SnHfTi₂O₈ (P3m1, trigonal) | MS2 | reciprocal of the direction-averaged inverse hole effective mass 1.587 m₀
InGaSe2 (P-3m1), sheet, 2 layers | PBEsol+D3(BJ) | ionisation energy 5.5 eV
Cs₃Mg₃Br₅Cl₄ (P1̄, triclinic) | DFT (PBE) (remark: doubtful: it includes the strain energy of another functional's geometry) | E_mix (ref. CsMgCl₃ and CsMgBr₃, both R3̄m) 3.961 meV per atom
zircon-type HfSiO₄ | HSE06@PBE | calculated E_gap 7.5 eV [expt.: HfSiO4 (amorphous): band gap = 6.0 eV]
Sb2S3, sheet | DFT (PBE) | CBM depth below vacuum 4.7 eV
La₃PTe₂(110) (I4/mmm, tetragonal), 12.7 Å film | DFT (PBEsol) | nearest-neighbor distance averaged over all atoms 2.945 angstrom | geometric slab thickness excluding atomic radii 9.851 angstrom | minimum interatomic distance 2.815 angstrom
zinc blende SiGe (F4̄3m, cubic), C on the Si site, 1 in 16 | DFT (r2SCAN) | a 5.485 angstrom | mean distance between the dopant and its 4 nearest neighbours 2.086 angstrom | relative change in volume per atom -3.168 %
Al₂PAs (P4̄m2, tetragonal), neutral Al vacancy defect, 32-atom cell | DFT-LDA (remark: doubtful: the moment doesn't fit the electron count, so bands are partly filled on this k-mesh) | net μ_spin per cell 1.667 μ_B | maximum spin magnetic moment on a single atom 0.348 μ_B
MnP-type IrSi (Pnma), (100) surface, 11.1 Å film | rev-vdW-DF2 | work function φ 5.2 eV [expt.: IrSi (Pnma): work function = 5.08 eV (photoemission in UHV)]
C (R-3m) | optB88-vdW (remark: doubtful: the cell's symmetry or starting geometry may have kept it from a lower structure) | volume 9 A^3/atom [expt.: C (Fd-3m): volume = 5.67 Å³/atom (323 K, diffraction)]
Co₃Se₄(001) (C2/m, monoclinic), 10.7 Å film | DFT (PBE) | surface energy σ 1.0 J/m2
TiAsCl, neutral As vacancy defect in a sheet, 36-atom cell | DFT (PBEsol) (remark: doubtful) | work function φ 4.3 eV